DFT results

r2SCAN meta-GGA run on (101) Co2RhHf3 surface [P4/mmm], 11.9 Å thick film finished: net magnetic moment μ = 0.35 μ_B/atom
DFT (PBEsol) run on CeGa2 [P6/mmm] finished: net magnetic moment μ = 0.17 μ_B/atom; vs measured: saturation moment per atom = 0.4667 μB
r2SCAN meta-GGA run on Ga3Co4V, slab model of the (100) surface, roughly 8 Å in thickness, a {110} face of the cubic parent, outermost cobalt substituted with copper finished: net magnetic moment μ = 0.30 μ_B/atom
HSE06 hybrid DFT run on potassium tetrachloridoferrate(III) [P21/c], (001) surface plane, 4.9 Å thick film finished: net magnetic moment μ = 0.83 μ_B/atom
r2SCAN meta-GGA run on VHfO4, slab model of the (001) surface, ~10 Å thick ({110} of the parent tetragonal lattice), outermost O replaced by S (remark: doubtful: the k-mesh, or the interpolation on it, may be too coarse) finished: net magnetic moment μ = 0.23 μ_B/atom
HISS run on (010) RuCs4O4 surface [C2/m], 9.9 Å thick film finished: net magnetic moment μ = 0.22 μ_B/atom
r2SCAN meta-GGA run on (100) CuNi2Mn surface [I4/mmm], 7.2 Å thick film finished: net magnetic moment μ = 1.28 μ_B/atom
DFT (PBEsol) run on Co3U2Ge [P63/mmc] finished: net magnetic moment μ = 0.09 μ_B/atom
DFT-LDA run on Fe4ZnGa [C2/m], (110) surface, 3.5 Å film finished: net magnetic moment μ = 1.76 μ_B/atom
r2SCAN meta-GGA run on Al2Co3Ni [P4/mmm] (remark: doubtful) finished: net magnetic moment μ = 0.47 μ_B/atom
HSE06 hybrid DFT run on Mn2TaGe [Fm-3m] finished: net magnetic moment μ = 1.39 μ_B/atom
r2SCAN meta-GGA run on (11-20) AlCrTiC surface [P-6m2], 7.3 Å thick film (remark: doubtful) finished: net magnetic moment μ = 0.31 μ_B/atom
DFT-LDA run on Ni5Rh2Ir [I4/mmm] finished: net magnetic moment μ = 0.38 μ_B/atom
r²SCAN+rVV10 run on Ni4Cu3Zn [I4/mmm], (100) surface, 4.0 Å film finished: net magnetic moment μ = 0.22 μ_B/atom
optB86b-vdW run on wurtzite manganese monotelluride (remark: not the ground state) finished: net magnetic moment μ = 2.46 μ_B/atom
DFT (PBEsol) run on TiCsTe2 [C2/c] finished: net magnetic moment μ = 0.25 μ_B/atom
DFT-LDA run on (0001) Pd3Np surface [P63/mmc], 16.5 Å thick film finished: net magnetic moment μ = 0.84 μ_B/atom
optB86b-vdW+U run on Nb2TiVO8 [Cmmm] finished: net magnetic moment μ = 0.24 μ_B/atom
DFT-LDA run on (11-20) Ni3Fe4 surface [R3m], 6.2 Å thick film finished: net magnetic moment μ = 1.87 μ_B/atom
DFT-LDA run on MnCoCdSi [P4mm], (110) surface, 7.8 Å film finished: net magnetic moment μ = 0.73 μ_B/atom
DFT (PBEsol) run on Ni2PdPt, slab model of the (11-20) surface, with a thickness of about 8 Å finished: net magnetic moment μ = 0.57 μ_B/atom
r2SCAN meta-GGA run on (11-20) Cu5Co2 surface [R-3m], 5.0 Å thick film finished: net magnetic moment μ = 0.56 μ_B/atom
mBEEF run on RbCrSe2 [P-3m1], (11-20) surface, 5.7 Å film finished: net magnetic moment μ = 0.75 μ_B/atom
r2SCAN meta-GGA run on V2FeBaNa2O8 [P-3m1] finished: net magnetic moment μ = 0.29 μ_B/atom
HSE06 hybrid DFT run on Ca2MnO3 [Immm] finished: net magnetic moment μ = 0.83 μ_B/atom
vdW-DF-C09 run on (001) CuPd3Fe surface [Cmcm], 7.7 Å thick film finished: net magnetic moment μ = 0.83 μ_B/atom
DFT (PBEsol) run on Co5Pd [P4/mmm], (110) surface, 7.2 Å film finished: net magnetic moment μ = 1.51 μ_B/atom
DFT (PBEsol) run on (10-11) Co3Fe2 surface [R-3m], 4.2 Å thick film (remark: not the ground state) finished: net magnetic moment μ = 2.11 μ_B/atom
vdW-DF run on (001) ZnNi4O5 surface [Immm], 21.9 Å thick film (remark: not the ground state) finished: net magnetic moment μ = 0.72 μ_B/atom
DFT-LDA run on FeYF6 [Fm-3m] finished: net magnetic moment μ = 0.62 μ_B/atom
r²SCAN+rVV10 run on (010) TaZrCrC3 surface [Imm2], 8.9 Å thick film finished: net magnetic moment μ = 0.39 μ_B/atom
DFT (PBEsol) run on Pd2Cr3, slab model of the (110) surface, about 8 Å thick, with iron in place of the outermost chromium (remark: doubtful) finished: net magnetic moment μ = 0.17 μ_B/atom